First-principles data

## VPt2Si3 (Pmc21)
DFT (PBEsol) results
V/N: 14.1 Å3/atom

## CaPbTi2O5S (Amm2)
PET-OMat-S (machine-learned potential) results
V/N: 15.2 Å3/atom

## tetragonal hafnium niobium nitride Hf2NbN3 (I4/mmm, #139), uniaxial strain ∥ [001]: -1.2%
DFT (PBEsol) results
V/N: 11.0 Å3/atom

## rock-salt yttrium antimonide
DFT (PBEsol) results
V/N: 28.6 Å3/atom
expt.: volume 29.28 Å³/atom (diffraction)

## rhombohedral ordered HgS0.2Se0.8 (R3m, #160), uniaxial strain ∥ [0001]: +2%
PET-MAD-S 1.6 (machine-learned potential) results
V/N: 29.2 Å3/atom

## orthorhombic manganese zinc oxide MnZnO2 (Pmc21, #26), biaxially strained by -1% in the (001) plane
PET-OMat-S (machine-learned potential) results
V/N: 13.2 Å3/atom

## C40 niobium disilicide (P6422, #181)
MACE-MPA-0 (machine-learned potential) results
V/N: 14.7 Å3/atom
expt.: volume 14.60 Å³/atom (diffraction)

## trigonal cesium bismuth vanadium chloride Cs4BiVCl12 (P-3m1, #164)
MACE-MPA-0 (machine-learned potential) results
V/N: 38.9 Å3/atom

## rhombohedral scandium aluminum oxide ScAl3O6 (R32, #155), R32 ordering, 50% unlike pairs
DFT (PBEsol) results
V/N: 9.3 Å3/atom

## monoclinic iridium platinum silicide IrPt3Si4 (Pm, #6), biaxially strained by -2.4% in the (010) plane
DFT (PBE) results
V/N: 14.8 Å3/atom

## hexagonal thulium chromium silicide TmCrSi3 (P63/mmc, #194)
DFT (PBE) results
V/N: 16.2 Å3/atom

## beta′-ZnAg
PET-MAD-S 1.6 (machine-learned potential) results
V/N: 15.6 Å3/atom
expt.: volume 15.72 Å³/atom (diffraction)

## CuAu-ordered Ga0.5Al0.5N (P-4m2, #115)
DFT (PBEsol) results
V/N: 10.9 Å3/atom

## trigonal Ag3In intermetallic (P-3m1, #164), biaxially strained by -1.2% in the (0001) plane
LAK results
V/N: 20.7 Å3/atom
expt.: unstrained Ag3In (Pm-3m): volume 17.79 Å³/atom (diffraction)

## tetragonal RuIrCuAl intermetallic (P4mm, #99)
rSCAN results
V/N: 13.1 Å3/atom

## rhombohedral Hg2Zn2SeTe3 (R3m, #160)
Stillinger-Weber (force field) results
V/N: 29.6 Å3/atom